{"compound": "trigonal Na6S5O", "space_group": "P3", "method": "DFT (PBEsol)", "formation energy from the elements [eV/atom]": -0.89}
{"compound": "rhombohedral SnGeTe2", "space_group": "R-3m", "method": "MACE-MPA-0 (machine-learned potential)", "formation energy from the elements [eV/atom]": -0.20}
{"compound": "rhombohedral CdMgS2", "space_group": "R3m", "method": "MACE-MPA-0 (machine-learned potential)", "formation energy from the elements [eV/atom]": -1.03}
{"compound": "tetragonal Sn5Ge3O8", "space_group": "P4mm", "system": "17% unlike-species pairs, P4mm ordering", "method": "vdW-DF-cx", "remark": "doubtful: it includes the strain energy of another functional's geometry", "formation energy from the elements [eV/atom]": -1.27}
{"compound": "CdCrSeTe", "space_group": "R3m", "method": "PET-OMat-S (machine-learned potential)", "formation energy from the elements [eV/atom]": -0.23}
{"compound": "β-MoSi2", "space_group": "P6222", "method": "PET-OMat-S (machine-learned potential)", "formation energy from the elements [eV/atom]": -0.45, "observed": "MoSi2 (I4/mmm): formation enthalpy -137 kJ/mol (give or take 0.016, at 298 K, by combustion calorimetry)"}
{"compound": "Li6S2HI", "space_group": "C2", "method": "PBEsol+D3", "formation energy from the elements [eV/atom]": -1.21}
{"compound": "HfTiVN3", "space_group": "P3m1", "method": "MS2", "remark": "doubtful: it includes the strain energy of another functional's geometry", "formation energy from the elements [eV/atom]": -1.55}
{"compound": "Fe2Co3Ni", "space_group": "P3m1", "method": "MACE-MPA-0 (machine-learned potential)", "formation energy from the elements [eV/atom]": 0.06}
{"compound": "rhombohedral GeSb2S4", "space_group": "R3m", "method": "rVV10", "formation energy from the elements [eV/atom]": -0.35}
{"compound": "tetragonal Sn2GeSiO8", "space_group": "I-4", "method": "vdW-DF-cx", "remark": "doubtful: it includes the strain energy of another functional's geometry", "formation energy from the elements [eV/atom]": -1.87}
{"compound": "FeCoNi", "space_group": "I4mm", "method": "MACE-MPA-0 (machine-learned potential)", "formation energy from the elements [eV/atom]": -0.01}